Pt₃Si₂ (No. 11) / r2SCAN / calculated electronic band gap: 0.00 eV
GdFeO3 (P63cm) / r2SCAN+U / calculated electronic band gap: 1.83 eV; vs observed: GdFeO3 (Pnma): band gap 2.21 eV (powder, UV-vis absorption)
BiGa₃InNa₃KSb₁₅ (No. 6) / r2SCAN+rVV10 / calculated electronic band gap: 0.49 eV
B₂₂P₃S₄ (No. 166) / HSE06 / calculated electronic band gap: 3.84 eV
SrTiPd2Sb2 (I-42d) / r2SCAN / calculated electronic band gap: 0.37 eV
IrPtTeSe₃ (No. 62) / HSE06 / calculated electronic band gap: 0.74 eV
VLi₂HO₂ (No. 164) / HSE06 / calculated electronic band gap: 2.52 eV
ZnMg₂SbAs (No. 156) / HSE06 / calculated electronic band gap: 0.38 eV
BeZnSe₂ (No. 122) / G0W0 with spin-orbit coupling / calculated electronic band gap: 4.02 eV
TbB₃O₆ (No. 60) / HSE06 (remark: 4f levels left out) / calculated electronic band gap: 7.22 eV
stannite ZnAg₂SiSe₄ / HSE06 / calculated electronic band gap: 1.41 eV
Li2ScZrSb8O15N (C2) / HSE06 / calculated electronic band gap: 3.09 eV
TcMo₄SiB₂ (No. 140) / r2SCAN / calculated electronic band gap: 0.00 eV
Zr4O5N2 (Fmm2) / HSE06 / calculated electronic band gap: 3.81 eV
InCo₄Ge₃ (No. 146) / r2SCAN / calculated electronic band gap: 0.00 eV
FeGaRh2O6 (R3) / r2SCAN+U / calculated electronic band gap: 1.29 eV
ordered Mg₀.₇₅Cd₀.₂₅Sb₂ (No. 21) / HSE06 / calculated electronic band gap: 1.25 eV
C10H17 (P-1) / HSE06+D3 / calculated electronic band gap: 3.30 eV
ZnAg₂GeTe₄ (No. 82) / HSE06 / calculated electronic band gap: 0.90 eV
wurtzite InSb / r2SCAN+rVV10 (remark: without spin-orbit coupling) / calculated electronic band gap: 0.11 eV; vs observed: InSb (F-43m): band gap 0.16 eV
CuScTe2 (P3m1) / HSE06 / calculated electronic band gap: 1.00 eV
Ag₁₀PdTiLi₂B₄ (No. 156) / r2SCAN / calculated electronic band gap: 0.00 eV
NdOF (F-43m) / r2SCAN+rVV10 (remark: 4f levels left out) / calculated electronic band gap: 5.72 eV
cubic Li₃Sb / r2SCAN / calculated electronic band gap: 1.11 eV; vs observed: band gap 1.25 eV (β)